rock-salt calcium sulfide
functional: PET-MAD, harmonic, on a structure that the potential relaxed and DFT didn't
remark: without LO-TO splitting
highest zone-center phonon: 226 cm-1
observed: highest zone-centre phonon = 229 cm⁻¹ (single crystal, infrared reflection)

pyrochlore yttrium dititanate
functional: PBEsol, harmonic, on the crystal relaxed again in that
remark: without LO-TO splitting
highest zone-center phonon: 772 cm-1

orthorhombic KV4O10 (Cmcm)
functional: vdW-DF3-opt2
remark: without LO-TO splitting
highest zone-center phonon: 1046 cm-1

B1 rubidium iodide
functional: r2SCAN+rVV10
remark: without LO-TO splitting
highest zone-center phonon: 82 cm-1
observed: RbI (Fm-3m): highest zone-centre phonon = 76 cm⁻¹ (film, far-infrared transmission)

rock-salt potassium iodide
functional: B3LYP
remark: without LO-TO splitting
highest zone-center phonon: 83 cm-1
observed: KI (Fm-3m): highest zone-centre phonon = 101 cm⁻¹ (film, far-infrared transmission)

magnesium oxide
functional: HSE06
remark: without LO-TO splitting
highest zone-center phonon: 393 cm-1
observed: highest zone-centre phonon = 396 cm⁻¹ (rocksalt, single crystal, 300 K, infrared spectroscopic ellipsometry)

tetragonal Sr-122 (I4/mmm)
functional: LAK
remark: without LO-TO splitting
highest zone-center phonon: 245 cm-1
observed: highest zone-centre phonon = 264 cm⁻¹ (tetragonal ThCr2Si2 type, 300 K, polarized Raman scattering)

tetragonal terbium phosphate (I41/amd)
functional: HSEsol
remark: without LO-TO splitting
highest zone-center phonon: 1088 cm-1
observed: highest zone-centre phonon = 1049 cm⁻¹ (zircon, single crystal, 298 K, highest Raman-active mode, B1g internal; 11 of 12 expected Raman modes observed, polarized Raman)

tetragonal manganese(II,III) oxide (I41/amd)
functional: rVV10
remark: without LO-TO splitting
highest zone-center phonon: 584 cm-1
observed: highest zone-centre phonon = 660 cm⁻¹ (tetragonal spinel, single crystal, 300 K, Raman scattering)

NaCl-type lithium bromide
functional: PET-OMAD, harmonic, on a structure that the potential relaxed and DFT didn't
remark: without LO-TO splitting
highest zone-center phonon: 177 cm-1
observed: LiBr (Fm-3m): highest zone-centre phonon = 171 cm⁻¹ (film, 295 K, far-infrared transmission minimum)

AlN (F-43m)
functional: optB86b-vdW
remark: without LO-TO splitting
highest zone-center phonon: 649 cm-1
observed: AlN (F-43m): highest zone-centre phonon = 646 cm⁻¹ (film, infrared spectroscopic ellipsometry)

cubic zinc chromite (Fd-3m)
functional: MS2
remark: without LO-TO splitting
highest zone-center phonon: 691 cm-1
observed: highest zone-centre phonon = 684 cm⁻¹ (cubic normal spinel, powder, 300 K, Raman)

cubic cesium silver bismuth bromide (Fm-3m)
functional: r2SCAN
remark: without LO-TO splitting
highest zone-center phonon: 174 cm-1
observed: highest zone-centre phonon = 175 cm⁻¹ (single crystal, Raman spectroscopy at 532 nm)

Na2Ti3O7 (P21/m)
functional: RPBE
remark: without LO-TO splitting
highest zone-center phonon: 853 cm-1

chalcopyrite silver gallium telluride
functional: revTPSS
remark: without LO-TO splitting
highest zone-center phonon: 198 cm-1

CsCl-type cesium bromide (Pm-3m)
functional: PET-OMat, harmonic, on a structure that the potential relaxed and DFT didn't
remark: without LO-TO splitting
highest zone-center phonon: 55 cm-1
observed: highest zone-centre phonon = 76.39 cm⁻¹ (measured phonon dispersion)

GdFeO3 (Pnma)
functional: RPBE
remark: without LO-TO splitting
highest zone-center phonon: 531 cm-1
observed: highest zone-centre phonon = 640.5 cm⁻¹ (powder, 80 K, Raman)

wulfenite (lead molybdate) (I41/a)
functional: RPBE
remark: without LO-TO splitting
highest zone-center phonon: 848 cm-1
observed: highest zone-centre phonon = 866 cm⁻¹ (powder, Raman)

Bi2MnTe4 (R-3m)
functional: rev-vdW-DF2
remark: without LO-TO splitting
highest zone-center phonon: 146 cm-1

orthorhombic neodymium gallate (Pnma)
functional: vdW-DF-cx
remark: without LO-TO splitting
highest zone-center phonon: 670 cm-1

cryolite-type potassium hexafluoroyttrate (P21/c)
functional: LAK
remark: without LO-TO splitting
highest zone-center phonon: 467 cm-1

hexagonal barium manganite (P63mc)
functional: PBEsol
remark: without LO-TO splitting
highest zone-center phonon: 666 cm-1
observed: highest zone-centre phonon = 660 cm⁻¹ (single crystal, 295 K, Raman)

T′-Nd2CuO4 (I4/mmm)
functional: HSE06+D3
remark: without LO-TO splitting
highest zone-center phonon: 536 cm-1
observed: highest zone-centre phonon = 511 cm⁻¹ (tetragonal T' structure, single crystal, infrared reflectivity)

gurimite (barium orthovanadate)
functional: PBE+D3
remark: without LO-TO splitting
highest zone-center phonon: 850 cm-1